rhombohedral PbTiO3 (space group R3m) by r²SCAN -> E_f -2.5 eV atom⁻¹; vs measured: PbTiO3 (P4mm): formation enthalpy -1191 kJ/mol (single crystal, 298 K, Knudsen effusion mass spectrometry with DSC heat capacities)
orthorhombic Na2SnO2 (space group P212121) by the Bethe-Salpeter equation (on r²SCAN's bands) -> BSE binding energy of the lowest singlet exciton 0.605 eV, energy of the first bright exciton relative to the lowest singlet exciton 0.000 meV, splitting between the lowest singlet and the first non-dark singlet 0.000 meV, total oscillator strength f_tot of the first bright exciton 2.81 per nm³, oscillator strength f of the lowest-energy bright exciton, maximized over light polarization 8.4 per nm³, ΔE_ST 573.6 meV
orthorhombic RbBrCl2 (space group Pnma) by r²SCAN+rVV10 -> E_f -1.3 eV atom⁻¹; vs measured: RbBrCl2 (phase not stated): formation enthalpy -116.2 kcal/mol (298 K)
rhombohedral Li8TeO6 (space group R-3) by r²SCAN -> ρ 3.34 g cm⁻³, E_hull (compound itself excluded from the hull) 134 meV/atom, atomization energy per atom 3.92 eV atom⁻¹
monoclinic Li2TiS3 (space group C2/c) by r²SCAN -> ρ 2.70 g cm⁻³, E_hull (compound itself excluded from the hull) 35 meV/atom, atomization energy per atom 4.30 eV atom⁻¹
trigonal CaMgAsI (space group P-3m1), temperature: 300, carriers: holes, doping: 19 by phonons at Γ and the response to a field (r²SCAN+rVV10) -> total (electronic + ionic) dielectric constant passed to AMSET 8.7, effective POP energy 31 meV
tetragonal HfGeTe (space group P4/nmm) by r²SCAN -> electrical resistivity due to phonon scattering at room temperature in the direction of highest conductivity, calculated with r²SCAN 19.96 μΩ-cm
ThSbTe (space group P4/nmm) by r²SCAN, for the best-conducting or the mean polarisation -> energy of the lowest-lying plasmon mode for the most conducting or the mean polarization 16.26 eV
trigonal InSb2O6 (space group P-31m) by GGA-PBEsol -> volume 13 Å³ per atom
orthorhombic URuB4 (space group Cmmm) by r²SCAN -> ρ 10.37 g cm⁻³, E_hull (compound itself excluded from the hull) -49 meV/atom, atomization energy per atom 6.67 eV atom⁻¹, Fermi-level density of states 0.51 per eV per atom
InTaS2 (space group P-6m2) by r²SCAN -> ρ 7.30 g cm⁻³, E_hull (compound itself excluded from the hull) 41 meV/atom, atomization energy per atom 5.03 eV atom⁻¹, Fermi-level density of states 0.36 per eV per atom
monoclinic La2O2(C4O4) (space group C2/m) by r²SCAN+rVV10 -> calculated electronic band gap 2.9 eV
cubic Ca3SbN (space group Pm-3m) by r²SCAN -> max(⟨m_e*⟩, ⟨m_h*⟩) 0.32 m_0
monoclinic TaO(PO4) (space group Cc) by r²SCAN, of the electrons alone, at long wavelengths -> refr. index 1.918, n_max − n_min 0.281
cubic TlTaO3 (space group Pm-3m) by r²SCAN -> volume 13 Å³ per atom
orthorhombic KOCN (space group Ima2), gap: HSE06, wavelength: 589, thickness: 500 by r²SCAN with independent particles and HSE06's gap -> polarization anisotropy of the absorption onset 1.00 eV, absorption coefficient at 589 nm 0.00 per μm, high-frequency dielectric constant ε_∞ in the independent-particle approximation 2.51, Abbe's number 54.1
Li2TbIn (space group Fm-3m), temperature: 300, doping: 20 by a constant relaxation time in PBEsol with spin-orbit coupling -> thermopower at room temperature for electron doping of 10²⁰ cm⁻³ within the constant scattering time approximation -13 μV/K, S (p-type, 10²⁰ cm⁻³, 300 K, constant τ) -14 μV/K
rhombohedral AgBiSe2 by r²SCAN+rVV10 -> static dielectric constant 70
chalcopyrite MgSiP2 by r²SCAN -> ρ 2.28 g cm⁻³, E_hull (compound itself excluded from the hull) -77 meV/atom, atomization energy per atom 3.81 eV atom⁻¹; vs measured: density 2.3 g/cm³ (chalcopyrite, 298 K, X-ray)
LuAsO4 (space group I41/amd) by r²SCAN -> electronic dielectric constant 3.42, lowest optical phonon frequency at Γ 98 1/cm, ω_max(Γ) with LO–TO splitting 937 1/cm
cubic ScZr3Cd4 (space group Im-3m) by r²SCAN -> E_f -0.1 eV atom⁻¹
monoclinic CsCo2VS6 (space group Cm) by r²SCAN -> ρ 3.50 g cm⁻³, E_hull (compound itself excluded from the hull) 38 meV/atom, atomization energy per atom 4.08 eV atom⁻¹
dolomite-type BaSn(BO3)2 by r²SCAN -> wavenumber of the most intense Raman band in the region above 50 cm⁻¹ 405 1/cm, differential Raman cross-section per unit volume of the most intense peak above 50 cm⁻¹ 93.6 10⁻⁹ per cm and steradian, differential Raman cross-section per unit volume summed over all non-LO lines above 50 cm⁻¹ 168.0 10⁻⁹ per cm and steradian, integrated intensity of the strongest Raman peak relative to the total above 50 cm⁻¹ (LO modes excluded) 56 %
NaB2AsO6 (space group Fdd2) by HSE -> calculated electronic band gap 6.1 eV
tetragonal CaAl2S4 (space group I-4) by r²SCAN -> largest squared coupling factor of the longitudinal thickness mode 10.4 %, maximum longitudinal piezoelectric strain coefficient 30.9 pC/N, maximum longitudinal piezoelectric stress coefficient 0.73 C/m2, largest transverse piezoelectric stress coefficient e31,f of a film clamped in plane 1.45 C/m2, maximum piezoelectric voltage constant g_33 257.4 mV m/N, highest thin-film figure of merit for energy harvesting (e31,f²/ε) 19.4 GPa
tetragonal Li2TlAlS4 (space group I-42m) by PET-OMAD, Reuss's bound at 300 K (on a structure that the potential relaxed and DFT didn't) -> Reuss-averaged bulk modulus B_R at room temperature (ML potential) 41 GPa
hexagonal LiSr2Mg3 (space group P63/mmc), wavelength: 300, thickness: 10 by PBE, for the best-conducting or the mean polarisation -> energy of the lowest-lying plasmon mode for the most conducting or the mean polarization 8.82 eV
orthorhombic AcAgSb2 (space group Imm2) by r²SCAN+rVV10 -> E_f -0.8 eV atom⁻¹
orthorhombic LaIO4 (space group C2221) by r²SCAN+rVV10 -> bulk modulus B_0 57 GPa
cubic PdGe2 (space group Pa-3) by r²SCAN -> ρ 7.48 g cm⁻³, E_hull (compound itself excluded from the hull) 241 meV/atom, atomization energy per atom 3.99 eV atom⁻¹, Fermi-level density of states 0.47 per eV per atom
double perovskite Ba2ScSbO6 by r²SCAN -> average electron effective mass 0.60 m_0
cubic LuNb3H8 (space group Pm-3m) by isotropic Eliashberg theory in PBEsol -> superconducting critical temperature T_c from the isotropic Eliashberg equations 0.5 K